{"compound": "cadmium dichloride", "space_group": "R-3m", "method": "PBE+D3(BJ)", "atomic volume [Å3/atom]": 25.0, "expt.": "volume = 24.94 Å³/atom (diffraction)"}
{"compound": "BaPbZrNbO6", "space_group": "Pmmm", "method": "DFT (r2SCAN)", "computed band-gap energy [eV]": 0.00}
{"compound": "carborundum", "space_group": "P3m1", "method": "Tersoff (force field)", "atomic volume [Å3/atom]": 10.6, "expt.": "SiC (51-layer polytype, R3m): volume = 10.34 Å³/atom (diffraction)"}
{"compound": "In3GaTe4", "space_group": "I-42m", "method": "DFT-PBE", "atomic volume [Å3/atom]": 32.4}